1T-TiSe2 [P-3m1], sheet, 1 layer by DFT (LDA) -> formation energy -1.09 eV/atom
ordered Mg0.5Zn0.5O [No. 156], point defect Zn_Mg[0], relative to the pure elements, supercell of 36 atoms by optB88-vdW (remark: doubtful: it includes the strain energy of another functional's geometry) -> formation energy 2.69 eV
HfNi2Si2 [No. 139], point defect Bi_Si, on 1 of 10 sublattice sites by DFT (LDA) -> density of states within about 0.4 eV of the Fermi level 0.486 states/eV per atom
TiSn3O8 [R-3] by DFT-PBE (remark: doubtful: it includes the strain energy of another functional's geometry) -> energy of mixing from SnO2 and TiO2 in the Pa-3 structure 5.062 meV/atom
CdI2-type FeBr2 [No. 164], two-dimensional crystal, 1L by LDA (VWN) -> net magnetic moment 1.33 μB/atom
ordered Cs0.5Rb0.5O [No. 44] by PBE+D3 -> hole mass (harmonic mean over directions) 1.987 m_e
In2Ga2AsN3 [Fmm2] by DFT-PBE -> calculated band gap 0.00 eV
alpha-quartz SiO2, point defect V_O[0], O-rich case, periodic cell with 27 atoms by DFT (LDA) (remark: doubtful: it includes the strain energy of another functional's geometry) -> formation energy 5.73 eV
ordered Ba0.5Sr0.5Si2 [No. 119], (100) surface, 9.0 Å slab by DFT (LDA) (remark: doubtful: it includes the strain energy of another functional's geometry) -> surface energy 0.90 J/m2
cubic perovskite ScRh3B, point defect C_B, with 12.5% carbon by DFT-PBEsol -> density of states within about 0.4 eV of the Fermi level 0.502 states/eV per atom
PbGe [No. 216], (110) surface, 4.5 Å slab by DFT-PBE -> electron affinity 4.00 eV
NiCoIrSi6 [Imm2] by r2SCAN+rVV10 (remark: doubtful: it includes the strain energy of another functional's geometry) -> energy of mixing from NiCo2Si6 and NiIr2Si6 in the Immm structure 4.735 meV/atom
MgHgS2 [R3m] by DFT-PBE -> bulk modulus 53 GPa
Si9C8As [No. 8], close dopant pair by DFT (r2SCAN) -> shortest distance between the two As atoms 3.390 Å
SrGaAl [P-6m2], neutral Al interstitial, 24-atom cell, from the pure elements by SevenNet-0 (machine-learned potential) -> formation energy 0.46 eV
ordered Ta0.8Nb0.2N [No. 187], point defect V_N[0] (site 3 of 3), 40-atom simulation cell by DFT-PBEsol -> density of states within about 0.4 eV of the Fermi level 0.166 states/eV per atom
InSc2N3, (10-10) film, about 11 Å thick ({211} on the underlying cubic axes), with P for the outermost N by DFT-PBE -> mean distance to the nearest neighbour 2.229 Å, height between the outermost atoms 11.74 Å, distance from a replaced site to the nearest atom of the rest of the film 2.554 Å
ordered Cd0.5Zn0.5Te [No. 8], (010) surface, 6.6 Å slab by HSE06@PBE -> ionization energy 5.70 eV
SnGeSi6O16 [No. 5] by PBE+D3(BJ) (remark: doubtful: it includes the strain energy of another functional's geometry) -> formation energy -2.43 eV/atom
B2NP [No. 160], (11-20) surface, 7.2 Å slab by DFT-PBEsol (remark: doubtful: the gap is so narrow that the bands may be crossed or inverted) -> calculated band gap 0.10 eV
IrNiSi2 [No. 31], (100) surface, 7.0 Å slab by DFT (LDA) -> density of states within about 0.2 eV of the Fermi level 0.506 states/eV per atom
6R-CaSi2 [R-3m], Sc substituting for Ca, 12.5% Sc by SCAN -> density of states within about 0.4 eV of the Fermi level 0.217 states/eV per atom
LaYNb2O8 [No. 5] by SevenNet-l3i5 (machine-learned potential) -> formation energy -3.09 eV/atom
RuFe2Pd [No. 123], (110) surface, 6.3 Å slab by DFT-PBEsol (remark: not the ground state) -> mean distance to the nearest neighbour 2.508 Å, distance between the film's outermost nuclei 4.310 Å, shortest distance between two atoms 2.446 Å
MnB2 [P6/mmm], neutral B vacancy, 24-atom cell by DFT-PBEsol -> mean outward shift of the defect site's first shell of neighbours -0.054 Å, largest shift of a host atom 0.054 Å
Sb2Se3 [No. 62], two-dimensional crystal, 1L by PBE+D3(BJ) -> electron affinity 4.36 eV; vs expt.: Sb2Se3 (Pnma): electron affinity = 4.15 eV
PtTl2 [No. 140], point defect Tl_i[0], 24-atom simulation cell by DFT (r2SCAN) -> largest shift of a host atom 2.875 Å
wurtzite SiGe [P63mc], (10-10) surface, 6.8 Å film, hydrogen-capped by HSE06@PBE (remark: doubtful: the k-mesh, or the interpolation on it, may be too coarse) -> calculated band gap 1.72 eV; vs expt.: Si0.5Ge0.5 (alloy, amorphous): optical gap = 1.45 eV (film, hydrogenated a-Si,Ge:H, about 50 at.% Ge, glow discharge, Tauc plot)
RbSrCl3 [No. 63] by PBE+D3(BJ) -> volume 31.9 Å³/atom
defect stannite ZnIn2Se4 [I-42m] by PET-OMat-S (machine-learned potential) -> volume 28.5 Å³/atom; vs expt.: ZnIn2Se4 (I-4): volume = 26.60 Å³/atom (diffraction)
GaVC2 [No. 186], (11-20) surface, 8.2 Å slab by DFT-PBEsol -> electron affinity 3.96 eV
ordered GeS0.5Se0.5 [No. 6] by rev-vdW-DF2 -> hole mass (harmonic mean over directions) 0.481 m_e